Formula & Space group & Theory & Volume [Å3/atom] & measured \\
\hline
dhcp lanthanum & P6$_{3}$/mmc, no. 194 & revTPSS & 35.4 & volume = 37.42 Å³/atom (diffraction) \\